DFT results

When NiPtCo [P3m1] is calculated with EAM (force field), the Hill shear modulus is 57.78 GPa, the VRH Young's modulus is 157.2 GPa, the second-order elastic constant C11 is 288.2 GPa, the second-order elastic constant C12 is 155.9 GPa, the second-order elastic constant C13 is 129.4 GPa and the second-order elastic constant C33 is 280.6 GPa. We ran DFT (PBEsol) on In3GaTe4 [I-42m] and found that its E_form is -0.26 eV/atom. We ran DFT (PBEsol) on GaVO4 [P-421m] and found that its a-axis lattice constant is 4.581 Å, its cell length c is 5.758 Å, its ρ_calc is 5.076 g cm⁻³ and its mean nearest-neighbour (NN) spacing is 1.813 Å. We ran PBE+U on tetragonal lead(II) titanate and found that its second-order elastic constant C33 is 44.89 GPa, its second-order elastic constant C44 is 36.65 GPa, its ν (Hill average) is 0.251, its polycrystalline longitudinal elastic wave velocity v_l is 4.042 km s⁻¹, its v_t (polycrystal) is 2.332 km s⁻¹ and its Θ_D (elastic) is 319.4 K. When PbTiO3 (P4mm) is measured, the C33 is 105 GPa (single crystal, Brillouin scattering), the C44 is 65.1 GPa (Brillouin scattering), the Poisson's ratio is 0.2 (perovskite, ceramic, approximate) and the Debye temperature is 337 K (polycrystal, calorimetric, specific heat). When 33R-carborundum (+1.6% uniaxial strain parallel to [0001]) is calculated with DFT (r2SCAN), the volume per atom is 10.5 Å^3/atom. In the lab, unstrained SiC (P3m1) shows a volume of 10.35 Å³/atom (diffraction). We ran DFT (PBE) on TiVSi₂ [Pmmm] and found that its volume per atom is 13.8 Å^3/atom. When Li2NbBiO6 [R-3] (+1.5% uniaxial strain along [0001]) is calculated with DFT (PBEsol), the a-axis lattice constant is 5.186 Å, the cell length c is 14.53 Å, the ρ_calc is 6.062 g cm⁻³, the mean nearest-neighbour (NN) spacing is 1.976 Å, the shortest Li nearest-neighbour distance is 1.959 Å and the largest Li–ligand distance in the first coordination shell is 1.959 Å. When CuPt-type GaInP₂ is calculated with GW (G₀W₀@PBE), the computed bandgap is 1.46 eV. In experiments on GaInP2 (R3m), the band gap is 1.85 eV (CuPt-ordered, 298 K, ordered alloy, smallest gap observed). When BiBaLi [P-6m2] is calculated with DFT (PBE), the second-order elastic constant C33 is 54.42 GPa, the second-order elastic constant C44 is 13.63 GPa, the ν (Hill average) is 0.217, the polycrystalline longitudinal elastic wave velocity v_l is 2.969 km s⁻¹, the v_t (polycrystal) is 1.785 km s⁻¹ and the Θ_D (elastic) is 181.1 K. When Mo₂NbZrN₄ [P2/m] is calculated with DFT (r2SCAN), the volume per atom is 10.7 Å^3/atom. When WSSe [P-6m2] is calculated with GFN1-xTB (tight binding), the volume per atom is 17.9 Å^3/atom. When Cu2O [Pn-3m] is calculated with HSE06+D3(BJ), the computed smallest direct gap is 2.061 eV. Measurements on it find a band gap of 2.17 eV (0 K, direct). We ran GW (G₀W₀@PBE) on MgS₂ [R-3m] and found that its computed bandgap is 2.30 eV. We ran MACE-MPA-0 (machine-learned potential) on Ti₄GeSi [P-6m2] (under 6 GPa pressure) and found that its volume per atom is 15.0 Å^3/atom. When TaZrN₂ [P-6m2] (using the ZrMoN₂ cell parameters) is calculated with DFT (PBE), the DOS within ~0.2 eV of E_F is 0.449 states/eV per atom and the mean magnitude of the group velocity on the Fermi surface is 6.212 10⁵ m/s. We ran DFT (PBE) on AlGaN₂ [R3m] (under 0.5 GPa pressure) and found that its static k value is 9.5. We ran DFT (r2SCAN) on Ni8GeSi7 [Pm] (-1.5% biaxial strain in the (100) plane) and found that its computed bandgap is 0.00 eV. When AlGaAsSb [R3m] is calculated with DFT (PBE), the E_form is -0.26 eV/atom. When BiSbSTe2 [R3m] (+2% biaxial strain in the (0001) plane, other dimensions held) is calculated with PET-MAD-S 1.6+D3(BJ) (machine-learned potential), the ΔE vs. the undeformed cell is 7.303 meV per atom and the avg. in-plane stress (+ = tension) is 1.812 GPa. When WMo3 [Pmma] is calculated with DFT (PBE), the DOS within ~0.2 eV of E_F is 0.581 states/eV per atom. We ran DFT (PBEsol) on CoGa3 [P42/mnm] (-0.5% uniaxial strain along [001]) and found that its a-axis lattice constant is 6.176 Å, its cell length c is 6.320 Å, its ρ_calc is 7.387 g cm⁻³, its mean nearest-neighbour (NN) spacing is 2.341 Å, its shortest Ga nearest-neighbour distance is 2.340 Å and its largest Ga–ligand distance in the first coordination shell is 2.846 Å. As measured, unstrained CoGa3 (tetragonal, P42/mnm) has a = 6.23, c = 6.431 Å. When RbCdCl3 [P63mc] (on the lattice of RbCdBr3) is calculated with DFT-LDA (remark: doubtful: the cells may differ in a second way, such as a distortion that only some of them made, so their differences needn't come from the stated change), the reciprocal of the direction-averaged inverse hole effective mass is 1.388 m₀. We ran HSE06@PBE on Ga6Se7 [P21/m] and found that its computed smallest direct gap is 1.310 eV. When InNiLi₂ [F-43m] (using the Li₂PdIn cell parameters) is calculated with DFT (PBEsol) (remark: without LO-TO splitting), the maximum zone-center phonon frequency (no LO-TO splitting) is 373 cm^-1. When PtS-type platinous oxide is calculated with PET-MAD-S 1.6+D3(BJ) (machine-learned potential), the lowest optical phonon frequency at Γ (imaginary shown as negative) is 148.8 cm^-1. We ran hybrid DFT (HSE06) on titanium(IV) oxide-II [Pbcn] and found that its computed smallest direct gap is 4.156 eV. As measured, TiO2 (anatase, I41/amd) has a smallest direct gap of 3.5 eV. When Al₂Ni₃Sb₂ [Cm] (strained +3.6% in shear between [001] and [010]) is calculated with DFT (r2SCAN), the DOS within ~0.2 eV of E_F is 0.397 states/eV per atom. We ran PW91 on MoIr [R-3m] and found that its DOS within ~0.2 eV of E_F is 0.836 states/eV per atom and its mean magnitude of the group velocity on the Fermi surface is 6.147 10⁵ m/s. We ran DFT (PBEsol) on Sb₂GaAs₃ [I-4m2] (using the In₂GaAs₃ cell parameters) and found that its mean nearest-neighbour (NN) spacing is 2.531 Å and its mean distance between the antimony site and the 4 closest atoms is 2.680 Å. When a sheet of FeCrO4 is calculated with DFT (PBE), the work function φ is 7.02 eV. We ran MACE-MPA-0 (machine-learned potential) on Bi₂TlRbO₄ [C2] (-2% uniaxial strain parallel to [100]) and found that its ΔE vs. the undeformed cell is 0.585 meV per atom and its tension-positive uniaxial stress is -0.431 GPa. We ran optB88-vdW on awaruite (Ni₃Fe) and found that its DOS within ~0.2 eV of E_F is 0.758 states/eV per atom, its mean magnitude of the group velocity on the Fermi surface is 2.885 10⁵ m/s, its DOS spin polarization near E_F is -59.86 % and its largest on-site spin moment is 2.901 Bohr magnetons. Measurements on it find an ordered moment of 2.97 μB (Cu3Au type (L1_2), for Fe, 298 K, neutron diffraction and magnetization).